DFT results

GaIn₂Cd₃P₃Se₃ (Cm, No. 8), under biaxial strain of -0.8% in the (010) plane by r2SCAN meta-GGA (remark: without LO-TO splitting) -> maximum zone-center phonon frequency (no LO-TO splitting) 349 cm-1
SC16 GaAs (Pa3̄, No. 205), ε_biax = +2.25% in the (111) plane, all other strains zero by DFT (PBEsol) (remark: without LO-TO splitting) -> maximum zone-center phonon frequency (no LO-TO splitting) 236 cm-1 [experimental value: unstrained GaAs (F-43m): highest zone-centre phonon 269.1 cm⁻¹ (polycrystal, 295 K, micro-Raman)]
NiPtCl6 (R-3) by HSE06 hybrid DFT (remark: without LO-TO splitting) -> maximum zone-center phonon frequency (no LO-TO splitting) 351 cm-1
Ga₁₂Ru₃Fe (Amm2, No. 38), under biaxial strain of +2.4% in the (001) plane by HSE06 hybrid DFT (remark: without LO-TO splitting) -> maximum zone-center phonon frequency (no LO-TO splitting) 337 cm-1
M'-TaGdO₄, under biaxial strain of +2% in the (001) plane by r2SCAN meta-GGA (remark: without LO-TO splitting) -> maximum zone-center phonon frequency (no LO-TO splitting) 791 cm-1
PbGe₂S₂Se (Cmc2₁, No. 36) by PET-MAD-S 1.6 (machine-learned potential) (remark: without LO-TO splitting) -> maximum zone-center phonon frequency (no LO-TO splitting) 287 cm-1
In₂Cu₂Co (P3m1, No. 156), cell parameters taken from CoAu₂In₂ by DFT (PBEsol) (remark: without LO-TO splitting) -> maximum zone-center phonon frequency (no LO-TO splitting) 179 cm-1
MoP (P6₃/mmc, No. 194) by PET-OMAD-S (machine-learned potential) (remark: without LO-TO splitting) -> maximum zone-center phonon frequency (no LO-TO splitting) 449 cm-1 [experimental value: MoP (P-6m2): highest zone-centre phonon 409 cm⁻¹ (single crystal, Raman at room temperature)]
CuYOS (P4/nmm, No. 129) by r2SCAN meta-GGA (remark: without LO-TO splitting) -> maximum zone-center phonon frequency (no LO-TO splitting) 554 cm-1
Lu4PAsBiSb (P2/m), on the lattice of Sc4PAsBiSb by r2SCAN meta-GGA (remark: without LO-TO splitting) -> maximum zone-center phonon frequency (no LO-TO splitting) 307 cm-1
H₂InCl₅ (P1, No. 1) by MACE-MPA-0+D3(BJ) (machine-learned potential) (remark: without LO-TO splitting) -> maximum zone-center phonon frequency (no LO-TO splitting) 2539 cm-1
CdAl4As4Te (R3m) by DFT (PBEsol) (remark: without LO-TO splitting) -> maximum zone-center phonon frequency (no LO-TO splitting) 363 cm-1
TiSrF₆ (R3̄m, No. 166) by r2SCAN meta-GGA (remark: without LO-TO splitting) -> maximum zone-center phonon frequency (no LO-TO splitting) 633 cm-1
Al₃Ru₂ (I4/mmm, No. 139), uniaxial strain ∥ [100]: +2% by r2SCAN meta-GGA (remark: without LO-TO splitting) -> maximum zone-center phonon frequency (no LO-TO splitting) 419 cm-1
Pd₃Si₂ (R3̄m, No. 166) by DFT (PBEsol) (remark: without LO-TO splitting) -> maximum zone-center phonon frequency (no LO-TO splitting) 390 cm-1
Pd₂ScAg₂ (C2/m, No. 12) by PET-MAD-S 1.6 (machine-learned potential) (remark: without LO-TO splitting) -> maximum zone-center phonon frequency (no LO-TO splitting) 215 cm-1
L12 CrPt3 (Pm-3m), +0.75% biaxial strain in the (110) plane by r2SCAN meta-GGA (remark: without LO-TO splitting) -> maximum zone-center phonon frequency (no LO-TO splitting) 209 cm-1
ZnCd₃BeTe₅ (R3m, No. 160) by r2SCAN meta-GGA (remark: without LO-TO splitting) -> maximum zone-center phonon frequency (no LO-TO splitting) 461 cm-1
In₅CuZr (P4/mmm, No. 123) by DFT (PBEsol) (remark: without LO-TO splitting) -> maximum zone-center phonon frequency (no LO-TO splitting) 183 cm-1
CuYOSe (P4/nmm, No. 129) by HSE06 hybrid DFT (remark: without LO-TO splitting) -> maximum zone-center phonon frequency (no LO-TO splitting) 530 cm-1
Mg2TiO4 (P-3m1) by r2SCAN meta-GGA (remark: without LO-TO splitting) -> maximum zone-center phonon frequency (no LO-TO splitting) 772 cm-1 [experimental value: Mg2TiO4 (alloy, Fd-3m): highest zone-centre phonon 728 cm⁻¹ (Raman spectroscopy)]
rock-salt NaBr (Fm-3m) by r2SCAN meta-GGA (remark: without LO-TO splitting) -> maximum zone-center phonon frequency (no LO-TO splitting) 139 cm-1 [experimental value: NaBr (Fm-3m): highest zone-centre phonon 135 cm⁻¹ (film, far-infrared transmission)]
Au₅W (Cmmm, No. 65), cell parameters taken from WIr₅ by DFT (PBEsol) (remark: without LO-TO splitting) -> maximum zone-center phonon frequency (no LO-TO splitting) 224 cm-1
Ga2AlP3 (I-4m2) by r2SCAN meta-GGA (remark: without LO-TO splitting) -> maximum zone-center phonon frequency (no LO-TO splitting) 454 cm-1
GaIn₂Sc₃N₆ (P3m1, No. 156), shear strain of +1.12% between the [11̄00] and [0001] directions by DFT (PBEsol) (remark: without LO-TO splitting) -> maximum zone-center phonon frequency (no LO-TO splitting) 663 cm-1
EuOH (R3̄m, No. 166) by optPBE-vdW (remark: without LO-TO splitting) -> maximum zone-center phonon frequency (no LO-TO splitting) 907 cm-1
ordered Sn₀.₂₅Ge₀.₇₅S (Pm, No. 6), under biaxial strain of -2.4% in the (001) plane by rVV10 (remark: without LO-TO splitting) -> maximum zone-center phonon frequency (no LO-TO splitting) 296 cm-1
RhCdTlI₆ (P312, No. 149) by PET-MAD-S 1.6 (machine-learned potential) (remark: without LO-TO splitting) -> maximum zone-center phonon frequency (no LO-TO splitting) 192 cm-1
LiAuO2 (Cmcm) by SevenNet-0 (machine-learned potential) (remark: without LO-TO splitting) -> maximum zone-center phonon frequency (no LO-TO splitting) 608 cm-1
Al₃Cu₂Ta (P4/mmm, No. 123) by vdW-DF2 (remark: without LO-TO splitting) -> maximum zone-center phonon frequency (no LO-TO splitting) 282 cm-1
ordered LiIn₀.₅Ga₀.₅S₂ (I4̄, No. 82) by optB88-vdW (remark: without LO-TO splitting) -> maximum zone-center phonon frequency (no LO-TO splitting) 405 cm-1
SnSi₃CGe₃ (P3m1, No. 156) by SevenNet-0 (machine-learned potential) (remark: without LO-TO splitting) -> maximum zone-center phonon frequency (no LO-TO splitting) 645 cm-1